According to HSE06, the (010) surface of ordered Rb₀.₅K₀.₅C (Pnma) (11.4 Å film) has a calculated electronic band gap of 3.58 eV. According to r²SCAN, tellurium replacing iodine (TeI) in TcNa₂I₆ (R3̄) (1 in 24) (remark: doubtful: it includes the strain energy of another functional's geometry) has a substitution energy E_sub of 0.68 eV. According to PBEsol, Pd₅O₈ (F4̄3m) (remark: doubtful: the gap is so narrow that the bands may be inverted) has a hole conductivity effective mass (directional harmonic mean) of 2.744 m_e. According to HSE12s+SOC, the (100) surface of CuBaGe₃ (I4mm) (6.8 Å film) has a calculated electronic band gap of 0.00 eV. According to HISS, the (112̄0) surface of ZnNiY₂O₆ (R3̄) (5.4 Å film) has an ionisation energy of 7.98 eV. At the PBEsol level, the (100) surface of ScSrP (P4/nmm) (22.9 Å film) shows a mean density of states in a window of roughly ±0.2 eV centred on E_F of 0.834 states/eV per atom. At the r2SCAN0 level, fergusonite lutetium niobate (C2/c) shows a calculated maximum bandgap in the neighbourhood of the Fermi energy of 6.386 eV and a calculated HOMO-LUMO energy gap ΔE_HL of 6.386 eV. At the PBEsol level, the (11-20) surface of CoNi2Zn (R-3m) (7.5 Å film) shows a work function of 4.51 eV. At the r2SCAN+SOC level, a neutral Sr vacancy in SrAu6Ga2 (C2/m) (36-atom cell, from the pure elements) (remark: doubtful: it includes the strain energy of another functional's geometry) shows a formation energy E_f of 3.81 eV. At the r²SCAN level, the (110) surface of WZrO₄ (I4₁/amd) (7.0 Å film) shows a mean density of states in a window of roughly ±0.2 eV centred on E_F of 0.429 states/eV per atom. According to r2SCAN+rVV10, antimony replacing iron (SbFe) in Al₃Fe₂Si (Fd3̄m) (1 in 8) (remark: doubtful: the average over energy may be far from the value at the Fermi level itself, and can even change the other way) has a mean density of states in a window of roughly ±0.4 eV centred on E_F of 0.431 states/eV per atom. According to r²SCAN, the (110) surface of InTa₃ (P4/mmm) (7.2 Å film) has a work function of 4.72 eV. According to GAM, Ga₃PtSr (Cmcm) has a mean density of states in a window of roughly ±0.2 eV centred on E_F of 0.328 states/eV per atom. At the DD-r2SCANH level, the neutral boron self-interstitial (Bᵢ) in r-boron nitride (R3m) (64-atom cell) shows a calculated maximum bandgap in the neighbourhood of the Fermi energy of 3.175 eV, a calculated HOMO-LUMO energy gap ΔE_HL of 3.175 eV, a total spin moment per cell of 1 μB and a highest spin magnetic moment among all atomic sites of 0.300 μB. Experimentally, undoped BN (3-layer polytype, R3m) has an optical gap of 5.95 eV (8 K, micro-photoluminescence). At the SG4 level, Be4CdZn3Te8 (P3m1) shows a mean electronic dielectric constant ε_∞ of 8.216 and a zero-frequency electronic refractive index (directional average) of 2.866. According to SCAN+rVV10, a neutral Y-on-Al antisite in Y3IrPd2Al3 (P31m) (27-atom cell) has a mean density of states in a window of roughly ±0.4 eV centred on E_F of 0.674 states/eV per atom.